1. SnGeSb4Te8 (space group Cm): PBE+D3(BJ) V/N 31 Å³ per atom
2. La2YH6F3 (space group R-3m): r2SCAN V/N 16 Å³ per atom
3. NiRu3Si8 (space group Pm-3m): PET-OMat-S (machine-learned potential) V/N 15 Å³ per atom
4. Bi3SbS3Te3 (space group Cm): PET-MAD-S 1.6+D3(BJ) (machine-learned potential) V/N 30 Å³ per atom
5. BPS2O2 (space group C2): MACE-MPA-0 (machine-learned potential) V/N 16 Å³ per atom
6. TiSnSi8C10 (space group Pm): LDA V/N 11 Å³ per atom
7. zinc-blende InP (space group F-43m): PBE V/N 27 Å³ per atom; vs measured: volume = 25.41 Å³/atom (diffraction)
8. AlIn3GaP5 (space group Pm): PBE V/N 24 Å³ per atom
9. K3Na3Sb2O8 (space group P2): MACE-MPA-0+D3(BJ) (machine-learned potential) V/N 15 Å³ per atom
10. Pb2Si4C5Ge (space group Cm): PET-OMat-S (machine-learned potential) V/N 14 Å³ per atom
11. scotlandite (PbSO3): MACE-MPA-0 (machine-learned potential) V/N 16 Å³ per atom; vs measured: volume = 14.77 Å³/atom (diffraction)
12. SnSiO4 (space group Cmmm): r2SCAN V/N 10 Å³ per atom
13. Li2ZnSi3 (space group P3m1): PBE V/N 16 Å³ per atom
14. HfS3 (space group P2_1/m): PBE+D3(BJ) V/N 20 Å³ per atom
15. B19′ NiTi: CHGNet 0.3.0 (machine-learned potential) V/N 14 Å³ per atom; vs measured: volume = 13.68 Å³/atom (diffraction)
16. cubic K2CrF6 (space group Fm-3m): MACE-MPA-0 (machine-learned potential) V/N 18 Å³ per atom